Calculated properties

Calculations on Pt5AgSe (space group P4/mmm) with r2SCAN+rVV10 yield an average volume per atom of 16.3 A^3/atom.
With r2SCAN, we obtain for NiSi (nickel monosilicide) (space group C2/m) an average volume per atom of 11.9 A^3/atom. Measurements on NiSi (Pnma) find a volume of 12.10 Å³/atom (diffraction).
Calculations on Ag2Zn2AlGaTe6 (space group P1) with r2SCAN+D4 yield an average volume per atom of 29.6 A^3/atom.
Calculations on RbVP2O8 (space group C2/m) with HSE06 yield an average volume per atom of 14.8 A^3/atom. As measured, RbVP2O8 (P21/c) has a volume of 14.31 Å³/atom (diffraction).
Calculations on RbPtO6I (space group P-31c) with PBEsol yield an average volume per atom of 16.5 A^3/atom.
Calculations on Co2Au3In2Bi intermetallic (space group Pmm2) (at p = 4 GPa) with PET-OMat-S (machine-learned potential) yield an average volume per atom of 18.7 A^3/atom.
Calculations on the indium lead antimonide InPbSb (space group Cm) with PBEsol yield an average volume per atom of 28.6 A^3/atom.
With PBEsol, we obtain for tetragonal CaTiO3 (space group I4/mcm) (+0.8% uniaxial strain along [100]) an average volume per atom of 11.1 A^3/atom. Experimentally, unstrained CaTiO3 (I4/mcm) has a volume of 11.76 Å³/atom (298 K, diffraction).
Calculations on Ru2Ni2Cu2AlGa (space group P4mm) with PBEsol yield an average volume per atom of 12.1 A^3/atom.
With PET-OMat-S (machine-learned potential), we obtain for K4NiO4 (space group C2/m) an average volume per atom of 18.9 A^3/atom.
Calculations on SnNS3 (space group R-3) (under uniaxial strain of -1.2% in the [11-20] direction) with rev-vdW-DF2 yield an average volume per atom of 19.9 A^3/atom.
Calculations on C6H16O14 (space group P-1) (at p = 2 GPa) with PET-OMAD-S+D3(BJ) (machine-learned potential) yield an average volume per atom of 6.6 A^3/atom. Measurements on C6H16O14 (P-1) at ambient pressure find a volume of 7.50 Å³/atom (295 K, diffraction).
Calculations on Al4Ru2CoCu intermetallic (space group Amm2) with PBEsol yield an average volume per atom of 12.6 A^3/atom.
Calculations on rosiaite-type nickel antimonate (space group P-31m) (at p = 3 GPa) with r2SCAN yield an average volume per atom of 11.1 A^3/atom.
Calculations on the zirconium germanide ZrGe3 (space group Cmcm) with PBEsol yield an average volume per atom of 17.9 A^3/atom.
With PBEsol, we obtain for SiSn (space group I-4) (+0.8% biaxial strain in the (001) plane) an average volume per atom of 26.8 A^3/atom.